Computed values

crystal; symmetry; system; method; volume per atom [Å^3/atom]; measured
KLaZrTiO6; I-4; -; PET-MAD-S 1.6 (machine-learned potential); 12.8; -
anhydrite (calcium sulfate); -; -1.6% strain applied along the [100] axis; PBEsol; 12.5; unstrained CaSO4 (Cmcm): volume 12.72 Å³/atom (diffraction)
PdCo5; P-6m2; +1.2% equibiaxial strain in (11-20); MEAM (force field); 12.0; -
WC-type molybdenum monocarbide; -; -; BLYP; 10.9; -
chromium nitride; P-6m2; -; MACE-MPA-0 (machine-learned potential); 8.0; CrN (Fm-3m): volume 8.92 Å³/atom (diffraction)
SnSi3; R3m; -; PBEsol; 23.3; -
PdPt3Ni4Si8; Pm; -; PET-OMat-S (machine-learned potential); 13.8; -
TaNbN2; P-6; -; PBEsol; 11.2; -
TaNbW2; C2/m; C2/m order with 67% unlike pairs; PET-OMAD-S (machine-learned potential); 16.5; -
PbSb2Te4; I-4m2; -; SevenNet-0 (machine-learned potential); 36.5; -
TiCo6Si6; P6/mmm; -; PBEsol; 11.4; -
InY2AlN4; P-4m2; -; r2SCAN; 14.9; -